Compound  Symmetry  System  Theory  Remark  Result  observed
wurtzite CdSe  -  -  GW (G0W0@PBEsol)  -  calculated smallest direct gap 1.232 eV  band gap = 1.73 eV (wurtzite, at Γ)
GeSb2Se4  R-3m  -1.5% uniaxial strain along [0001]  rev-vdW-DF2  doubtful: the gap is so narrow that the bands may be crossed or inverted  calculated smallest direct gap 0.048 eV  -
KInCl3  R3  +1% biaxial strain in the (0001) plane  PBEsol  -  calculated smallest direct gap 2.277 eV  -
ZnIn2Se4  P-42m  +1% biaxial strain in the (001) plane  PBEsol  -  calculated smallest direct gap 0.853 eV  unstrained ZnIn2Se4 (alloy, I-42m): smallest direct gap = 1.82 eV
HfZrGe2O8  I-4m2  +1.6% biaxial strain in the (100) plane, other dimensions held  DD-r2SCANH  -  calculated smallest direct gap 7.118 eV  -
Si3Ge7  R3m  +2% biaxial strain in the (0001) plane, other dimensions held  r2SCAN  -  calculated smallest direct gap 0.433 eV  -
Rb2PdH6  Fm-3m  -  sX-LDA  -  calculated smallest direct gap 3.729 eV  -
Ba2CdTe2F2  P-4m2  on the lattice of Ba2ZnTe2F2  HSE06  -  calculated smallest direct gap 2.713 eV  -
Cs3TlF4  R3m  +2% biaxial strain in the (0001) plane, other dimensions held  HSE06  -  calculated smallest direct gap 5.792 eV; energy relative to the unstrained cell 2.803 meV/atom; mean in-plane stress, positive in tension 0.780 GPa  -
Au2HgSiS3Te  Cm  +0.75% biaxial strain in the (001) plane  HSE06  -  calculated smallest direct gap 1.137 eV; energy relative to the unstrained cell 0.319 meV/atom; mean in-plane stress, positive in tension 0.290 GPa  -
Cd4HgS3Te2  R3m  -  HISS  -  calculated smallest direct gap 0.650 eV; hole mass (harmonic mean over directions) 0.302 m_e  -
Ba2AuP  R3m  -  LDA  -  calculated smallest direct gap 0.799 eV  -
YSc5AlN7  R3m  -1% uniaxial strain along [1-100]  r2SCANh  -  calculated smallest direct gap 1.949 eV; energy relative to the unstrained cell 1.311 meV/atom; uniaxial stress, positive in tension -3.733 GPa  -
wurtzite SiC  -  +1.5% biaxial strain in the (11-20) plane  r2SCAN+rVV10  -  calculated smallest direct gap 4.434 eV  unstrained SiC (cubic, F-43m): smallest direct gap = 6.0 eV (300 K)
CaSeS  Cmcm  -  r2SCAN+D3(BJ)  -  calculated smallest direct gap 0.918 eV  -
InS  P63/mmc  -  rVV10  -  calculated smallest direct gap 0.287 eV  InS (orthorhombic, Pnnm): smallest direct gap = 2.58 eV (single crystal, 10 K, optical absorption)